DFT results

InGaN2 (P3m1), -3% uniaxial strain along [0001], other dimensions held by hybrid DFT (HSE06) → calculated Eg (direct) 1.694 eV, E_strain 12.79 meV per atom, applied uniaxial stress (σ > 0 for tension) -10.03 GPa [observed: In0.5Ga0.5N (alloy, wurtzite, P63mc): band gap = 1.75 eV (film, 295 K, optical absorption)]
SnSiSe3 (P21/c) by r²SCAN+rVV10 → me* 0.55 m₀
SnNiRhCd (F4̄3m) by rMS-RPBEl → average volume per atom 15.8 Å³/atom
CoCs₂S₂F (P3̄m1) by SOGGA11 → directionally averaged hole effective mass (harmonic mean) 3.791 m₀, shear modulus (VRH average) 16.49 GPa, polycrystalline Young's modulus (Hill) 40.80 GPa, single-crystal elastic constant C11 60.07 GPa, single-crystal elastic constant C12 13.27 GPa
SnAuZr₃Hf₃ (R3) by PET-OMat-S (machine-learned potential) → formation enthalpy -0.33 eV per atom
Cd3Mg2SeTe4 (I-4m2) by DFT (r2SCAN) (remark: without LO-TO splitting) → top zone-centre optical mode 273 cm-1
Ga₂InP₂As (I4̄m2) by DFT (r2SCAN) → me* 0.09 m₀
Hf2GaAl3 (R-3m) by DFT (PBEsol) → incompressibility 125 GPa
PdSe₅ (P2/m) by HISS+SOC → average volume per atom 22.0 Å³/atom
MnCuScGe₂ (I4̄m2) by DFT (r2SCAN) → formation enthalpy -0.43 eV per atom
Ga₃Au₃S₃Te₂Se (P31m) by rVV10 → calculated bandgap energy 0.00 eV
Sc3AuIn2 (P4/mmm) by DFT (PBEsol) → N(E) within ~0.2 eV of EF 0.864 states/eV per atom, direction-averaged Drude plasma frequency 3.581 eV, ωp (basal plane) 3.387 eV, intraband plasma frequency ωp (E ∥ c) 3.940 eV, product of resistivity and electron mean free path, averaged over directions 15.75 10⁻¹⁶ Ω m², ρλ perpendicular to the c-axis 18.06 10⁻¹⁶ Ω m²
CaAgCuSi2 (I-4m2) by DFT (r2SCAN) (remark: without LO-TO splitting) → top zone-centre optical mode 437 cm-1
Al₂LaSb (P4/mmm), in the LaSn₂Sb lattice by r²SCAN+SOC → calculated bandgap energy 0.00 eV
ZnPtZr (Cmcm) by DFT (PBEsol) → incompressibility 166 GPa
P4SeS (P-1) by HSE06+D3(BJ) → me* 0.29 m₀